With PBE, we obtain for cubic LaAlO3 (same cell size and shape as YAlO3) a bulk modulus of 266 GPa. Experiment gives unstrained LaAlO3 (R-3c) a bulk modulus of 195.8 GPa (average of Carpenter et al.'s measured elastic constants).